Q: What does N12 give for Zr₂SnP [P6₃/mmc, hexagonal]?
A: The density of states N(E) averaged over approximately E_F ± 0.2 eV is 0.616 states/eV per atom.

Task: estimate the DFT (PBEsol) result for RuAu₄Cu₃ [Pmmm, orthorhombic].
Answer: density of states N(E) averaged over approximately E_F ± 0.2 eV 0.430 states/eV per atom

Q: What does SCAN give for Mo₂Pt₃ [P3m1, trigonal] (under 12 GPa pressure)?
A: The theoretical energy band gap is 0.00 eV.

Q: What does SevenNet-0 (machine-learned potential) give for Zr₂AlC MAX phase [P6₃/mmc, hexagonal]?
A: The bulk modulus K is 121 GPa.

Q: What does DFT (LDA) give for V₄AuAlC₂ [P6̄m2, hexagonal]?
A: The density of states N(E) averaged over approximately E_F ± 0.2 eV is 0.456 states/eV per atom.

Task: estimate the PBEsol+DMFT result for TiFe₂Sn [P4/mmm, tetragonal] (constrained to the TiFe₂Al lattice).
Answer: maximum PM-phase persistent d-shell moment 0.079 μB, largest equal-time local magnetic moment of any d shell 1.614 μB and mass enhancement m*/m 1.373

Q: What does GAM give for Zr₂Zn₃Al₃ [Pmmm, orthorhombic] (under biaxial strain of -1.5% in the (100) plane)?
A: The density of states N(E) averaged over approximately E_F ± 0.2 eV is 0.311 states/eV per atom, the E(ε) − E(0) is 5.925 meV atom⁻¹ and the average in-plane stress (tensile positive) is -3.609 GPa.

Task: estimate the PET-MAD-S 1.6 (machine-learned potential) result for W2Ru3Ni [Cm] (+1.2% biaxial strain in the (100) plane).
Answer: average volume per atom 14.1 Å^3/atom

Q: What does DFT (r2SCAN) give for Hf₅Ge₃ [P6₃/mcm, hexagonal] ((0001)-plane biaxial strain: -1.5%, cell clamped out of plane)?
A: The mean nearest-neighbour (NN) spacing is 2.701 Å, the shortest bond length from Ge to its first coordination sphere is 2.681 Å and the maximum distance from Ge to its first-shell neighbors is 3.251 Å.

Task: estimate the DFT (PBEsol) result for YMnPdGe₂ [I4̄m2, tetragonal].
Answer: average volume per atom 17.4 Å^3/atom

Q: What does LAK give for In4AlP4Sb [Imm2] (-3% biaxial strain in the (001) plane)?
A: The average volume per atom is 26.4 Å^3/atom.

Q: What does GW (G0W0 from r2SCAN) give for perovskite YScO₃ (-3% axial strain in the [001] direction)?
A: The strong-absorption onset (α = 10 μm⁻¹) is 7.166 eV, the reflectance (589 nm) is 10.69 %, the index of refraction at 589 nm is 1.971, the absorption index k at 589 nm is 0.000, the index of refraction at 193 nm is 2.406 and the absorption index k at 193 nm is 0.000.

Q: What does DFT (PBEsol) give for RuIn₃ [P4₂/mnm, tetragonal] (-2.4% axial strain in the [100] direction)?
A: The average volume per atom is 21.9 Å^3/atom.

Q: What does GW (G0W0 from HSE06) give for LaAlP2O6 [R-3m] (at 10 GPa)?
A: The theoretical energy band gap is 5.19 eV.

Task: estimate the revTPSS result for Cr₃Si [Fm3̄m, cubic] (remark: doubtful).
Answer: theoretical energy band gap 0.00 eV
When Cr3Si (A15, Pm-3n) is measured, the band gap is 0 eV (metallic, no gap).

Task: estimate the PET-MAD-S 1.6+D3(BJ) (machine-learned potential) result for C₁₄H₂₄Ge₂ [C2/m, monoclinic].
Answer: average volume per atom 9.8 Å^3/atom

Q: What does r2SCAN-L give for ordered Cs₀.₅K₂.₅P [P3m1, trigonal] (constrained to the RbK₅P₂ lattice)?
A: The electron effective mass is 0.19 m_0.

Q: What does HSE06+D3 give for In₂TeS₄ [C2/m, monoclinic]?
A: The bulk modulus K is 13 GPa.

Task: estimate the r2SCAN+D3(BJ) result for S2As2O9 [P21/c] (at 1.5 GPa).
Answer: orientationally averaged effective hole mass (harmonic average) 2.172 m_0

Q: What does HSE06+D3(BJ) give for ordered GaSe₀.₇₅S₀.₂₅ [P6₃mc, hexagonal] (+1.2% axial strain in the [11̄00] direction)?
A: The theoretical lowest direct bandgap is 1.886 eV.

Q: What does hybrid DFT (HSE06) give for ordered Zr₀.₅Ti₀.₅O₂ [P2/c, monoclinic] (under biaxial strain of -3% in the (010) plane)?
A: The theoretical lowest direct bandgap is 5.117 eV.
Experimentally, unstrained Zr0.5Ti0.5O2 (alloy, Pbcn) has a band gap of 3.65 eV (diffuse reflectance at room temperature).

Q: What does M11-L give for SrPd3Cu2 [P6/mmm]?
A: The density of states N(E) averaged over approximately E_F ± 0.2 eV is 0.233 states/eV per atom.

Task: estimate the LDA+U result for Ba3FeSn2O9 [P-3m1] (at 10 GPa).
Answer: theoretical energy band gap 0.00 eV

Task: estimate the hybrid DFT (HSE06) result for In₂MnHf₂S₆ [C2/m, monoclinic].
Answer: net spin moment 0.45 μ_B/atom